First-principles data

| Crystal | Space group | Case | Theory | Result | experimental value |
|---|---|---|---|---|---|
| cubic PtIrScMg | F-43m, cubic | - | DFT (r2SCAN) | compression modulus 157 GPa | - |
| rhombohedral Al4InPAs4 | R3m, rhombohedral | +1.5% uniaxial strain along [0001] | OFR2 | atomic volume 23.4 Å3/atom | - |
| InGa5P4As2 | P3m1 | - | GFN1-xTB (tight binding) | polycrystalline shear modulus in the Voigt-Reuss-Hill approximation 33.46 GPa; Hill-averaged Young's modulus 85.86 GPa; single-crystal elastic constant C11 114.9 GPa; single-crystal elastic constant C12 42.41 GPa; single-crystal elastic constant C13 37.06 GPa; single-crystal elastic constant C33 131.3 GPa | - |
| hexagonal GaTi4N2S | P-6m2, hexagonal | - | DFT (r2SCAN) | electron-phonon resistivity at 300 K 33.4 μΩ-cm | - |
| triclinic Sc2MnS2Se2 | P1, triclinic | - | hybrid DFT (HSE06) | lowest Γ-point phonon frequency excluding acoustic modes (imaginary reported as negative) 70.77 cm-1 | - |
| inverse perovskite PbSr3O | - | - | hybrid DFT (HSE06) | atomic volume 27.8 Å3/atom | volume = 27.32 Å³/atom (diffraction) |
| rhombohedral Al2In2Sc3N7 | R-3m, rhombohedral | - | hybrid DFT (HSE06) | atomic volume 10.8 Å3/atom | - |
| rhombohedral Zn3CaS2Se2 | R3m, rhombohedral | - | hybrid DFT (HSE06) | calculated bandgap 2.24 eV | - |
| Mg3Zn2O5 | I4/mmm | at 12 GPa | DFT-PBEsol | lowest Γ-point phonon frequency excluding acoustic modes (imaginary reported as negative) 119.3 cm-1; average κL at 300 K 22.37 W/mK; lattice contribution to the thermal conductivity normal to the c axis at 300 K 25.17 W/mK; directionally averaged lattice thermal conductivity at 300 K without isotope scattering 23.26 W/mK | - |
| orthorhombic Zn3Rh3Ir3VTa2 | Imm2, orthorhombic | - | vdW-DF2 | E_form -0.50 eV per atom | - |
| rhombohedral Sn2AuSb | R-3m, rhombohedral | - | AM05 | lowest Γ-point phonon frequency excluding acoustic modes (imaginary reported as negative) 75.07 cm-1 | - |
| δ′-dititanium nitride | - | -3% biaxial strain in the (100) plane | DFT (LDA) | atomic volume 11.6 Å3/atom | unstrained Ti2N (I41/amd): volume = 12.58 Å³/atom (diffraction) |
| orthorhombic Zn3Ag3Pd2CoSc3 | Imm2, orthorhombic | - | DFT (r2SCAN) | magnetic moment 0.10 μB/atom | - |
| scheelite scandium orthovanadate | - | -1% biaxial strain in the (110) plane | DFT (r2SCAN) | lowest Γ-point phonon frequency excluding acoustic modes (imaginary reported as negative) 184.9 cm-1; ⟨ε∞⟩ 5.569; zero-frequency electronic refractive index (directional average) 2.360 | - |
| monoclinic Pd2Pt2Te6SeS | Cm, monoclinic | - | HSE06+D3(BJ) | atomic volume 21.5 Å3/atom | - |
| monoclinic ordered Zn0.5Cd0.5Te | Cm, monoclinic | - | revPBE0 | maximum zone-centre phonon frequency ω_max of the modelled cell 167.8 cm-1 | - |